Calculated properties

- monoclinic C$_5$HfTi$_5$ (#12): GGA-PBEsol volume 11.3 A^3/atom
- Li3Ca2SbO6 (C2/m): a hybrid's calculation of manganese's light (HSE06 ΔSCF on r2SCAN+U's structure, scaled to measurement) Mn²⁺ emission energy 1.642 eV
- Y2Cu2Zn (Immm), (001) surface: r²SCAN (remark: on (001), O next to Y, H to Cu and Y) dissociation barrier of adsorbed H$_2$O (r2SCAN) 0.35 eV, H$_2$O dissociated-state energy with the fragments next to each other (r2SCAN meta-GGA) -3.02 eV, H$_2$O dissociation TS energy (r2SCAN) -0.648 eV
- wurtzite MnO (P63mc): r2SCAN+U calculated minimum direct band gap 1.12 eV
- Zn3Mo2O9 (P21/m): HSE volume 15.0 A^3/atom; vs expt.: volume 14.68 Å³/atom (diffraction)
- monoclinic As$_3$SbSi$_2$Zn$_2$ (#5), substitutional indium impurity at the silicon site (In$_{Si}$): the study of a defect (r2SCAN, against HSE06's band edges) defect formation enthalpy at mid-gap E$_F$ under the growth conditions most favourable to the defect 0.25 eV, formation energy of the defect on its preferred site (Fermi level at midgap, most favourable chemical potentials) 0.25 eV
- orthorhombic BaCaGa$_4$O$_8$ (#44): G₀W₀@r2SCAN (with r2SCAN's spin-orbit coupling added) calculated direct bandgap E$_g$,dir (G0W0 with SOC) 5.77 eV, calculated G0W0+SOC direct–fundamental gap difference 0.00 eV
- chalcopyrite CdGeP$_2$ (#122): G₀W₀@r2SCAN (with r2SCAN's spin-orbit coupling added) calculated direct bandgap E$_g$,dir (G0W0 with SOC) 1.64 eV, calculated G0W0+SOC direct–fundamental gap difference 0.00 eV
- tetragonal GaHf$_4$Ni (#124): GGA-PBEsol theoretical density 12.77 g/cm3, signed distance to the hull of all other phases (positive above) 20 meV per atom, DOS(E$_F$) 1.19 per eV per atom
- monoclinic Pd$_2$Si$_4$Th$_3$(40$\bar{1}$) slab (#12): r²SCAN E$_{vac}$ − E$_F$ 3.62 eV
- rhombohedral AlGaO$_3$ (#155): HSE calculated energy band gap 6.03 eV; vs expt.: AlGaO3 (alloy, R-3c): band gap 6.45 eV (film, XPS energy-loss onset)
- tetragonal BiGa$_2$P (#122): HSEsol volume 24.6 A^3/atom